Mo$_4$Ti$_3$ZrSi$_8$ (space group #5); r2SCAN; average DOS within approximately ±0.4 eV of the Fermi level 0.553 states/eV per atom
scheelite-type ZrSiO$_4$, (001) surface plane, 7.8 Å film; PBE; electron affinity 3.18 eV
MnOF (space group Pnma), sheet, 2 layers; r²SCAN+rVV10; average DOS within approximately ±0.2 eV of the Fermi level 0.159 states/eV per atom; spin polarization P close to the Fermi level 100 %; largest local magnetic moment (spin contribution) 3.807 Bohr magnetons
AlZr$_2$C MAX phase (space group #194); PBEsol; lattice constant a 3.291 angstrom; unit cell dimension c 14.53 angstrom; vs lab value: a = 3.32, c = 14.56 Å
α-Ti (space group P63/mmc), neutral Ti vacancy, 36-atom cell; PBEsol; average DOS within approximately ±0.4 eV of the Fermi level 1.246 states/eV per atom
GaAlScN$_3$ (space group #15); r2SCAN (remark: doubtful: it includes the strain energy of another functional's geometry); ΔE$_f$ -1.19 eV/atom
AlIn$_2$NSb$_2$ (space group #119), (100) surface plane, 8.2 Å film; PBE (remark: doubtful: it includes the strain energy of another functional's geometry); surface energy per unit area 0.28 J/m2
Sc$_3$NTe$_3$ (space group #189), S incorporated on the N sublattice (SN), 1 in 4; PBE+D2; average DOS within approximately ±0.4 eV of the Fermi level 0.254 states/eV per atom
Ni$_2$FeTi$_2$Zr (space group #11), (010) surface plane, 4.1 Å film; PBEsol (remark: doubtful); surface energy per unit area 2.15 J/m2
ordered GaSb$_{0.25}$As$_{0.75}$ (space group #215), neutral missing Sb atom (VSb), 32-atom cell, from the pure elements; PET-OMat-S (machine-learned potential); formation enthalpy 2.42 eV
SnGe$_2$Te$_3$ (space group #8), (010) surface plane, 6.5 Å film; HSE06@PBE; E$_{vac}$ − E$_{VBM}$ 5.02 eV
ordered Hf$_{0.5}$Zr$_{0.5}$O$_2$ (space group #88), (110) surface plane, 7.1 Å film; HSE06@PBE; computed energy band gap 5.59 eV
rock-salt PbSe (space group Fm-3m), (110) surface, 11.0 Å film; r2SCAN; computed minimum direct energy gap 0.367 eV; vs lab value: bulk PbSe (rocksalt, Fm-3m): smallest direct gap = 0.29 eV (300 K, direct)
GaIn$_3$Se$_2$S$_2$ (space group #156), Cd incorporated on the Ga sublattice (CdGa), under -3% of biaxial strain in the (0001) plane, 1 in 4; PBE+D3(BJ); lattice constant a 3.770 angstrom; unit cell dimension c 16.40 angstrom; average bond length at the dopant site (4 nearest neighbors) 2.628 angstrom; relative variation of the volume per atom -1.188 %
Li3PS2Se2 (space group P-421m), (100) surface, 15.4 Å film; PBE; ⟨d$_{NN}$⟩ 2.271 angstrom; distance between the top and bottom atomic planes of the slab 14.89 angstrom; shortest nearest-neighbor distance 2.044 angstrom
ordered Ge$_{0.1}$Si$_{0.9}$ (space group #160), As incorporated on the Si sublattice (AsSi) (site 5 of 9), 1 in 36; MACE-MPA-0 (machine-learned potential); ΔE$_{sub}$ 0.20 eV
Bi2InSb3Te9 (space group Cm); r²SCAN+D4 (remark: doubtful: it includes the strain energy of another functional's geometry); ΔE$_f$ -0.21 eV/atom
SrCdZnAs2 (space group P3m1), neutral As-on-Cd antisite, 45-atom cell, from the pure elements; r2SCAN (remark: doubtful: it includes the strain energy of another functional's geometry); formation enthalpy 2.28 eV
WSSe (space group R3m), sheet, 1 layer; r2SCAN; computed energy band gap 1.93 eV; vs lab value: WSSe (R3m): optical gap = 1.77 eV (film, 1 layer, 295 K, micro-photoluminescence peak)
Sn$_5$SiGe$_6$ (space group #156); HSE06; computed energy gap between occupied and unoccupied states 0.000 eV
InSb$_3$Se$_3$Te$_3$ (space group #6); r²SCAN+rVV10 (remark: doubtful: the gap is so narrow that the bands may be crossed or inverted); computed minimum direct energy gap 0.550 eV
NbN (space group #109), (110) surface plane, 6.2 Å film; PET-OMat-S (machine-learned potential); surface energy per unit area 2.58 J/m2
rutile VO2 (space group P42/mnm), (100) surface, 11.3 Å film; PBE; total magnetic moment per atom 0.34 Bohr magnetons per atom
hexagonal Ni$_3$N, (11-20) surface plane, 11.5 Å film; PBE; surface energy per unit area 1.75 J/m2
Li2ZnSi3 (space group P3m1), (11-20) surface, 4.1 Å film; PBE; surface energy per unit area 0.73 J/m2
InGa3B2P6 (space group P3m1), neutral H interstitial, 36-atom cell, from the pure elements; PBEsol; formation enthalpy -0.04 eV
Al$_3$PAs$_2$ (space group #44), (010) surface plane, 6.0 Å film; LAK (remark: doubtful: it includes the strain energy of another functional's geometry); surface energy per unit area 0.96 J/m2
Si$_2$GeN$_4$ (space group #11), (010) surface plane, 7.5 Å film; PBE; ⟨d$_{NN}$⟩ 1.723 angstrom; distance between the top and bottom atomic planes of the slab 6.576 angstrom; shortest nearest-neighbor distance 1.620 angstrom
Mo3SSe4Te (space group Cm); LDA; harmonic mean of the directional hole effective masses 0.945 m_0
TaSiC$_2$ (space group #160), neutral missing Ta atom (VTa), 28-atom cell, from the pure elements; LAK (remark: doubtful: it includes the strain energy of another functional's geometry); formation enthalpy 2.82 eV
NbTiGe$_2$ (space group #65), (010) surface plane, 4.7 Å film; PBE; work function Φ 3.89 eV
SnGe2SiO8 (space group Cmm2), neutral Ge vacancy (site 1 of 2), 24-atom cell; LDA (remark: doubtful: the moment doesn't fit the electron count, so bands are partly filled on this k-mesh); net spin magnetization integrated over the cell 3.477 Bohr magnetons; largest local magnetic moment (spin contribution) 0.415 Bohr magnetons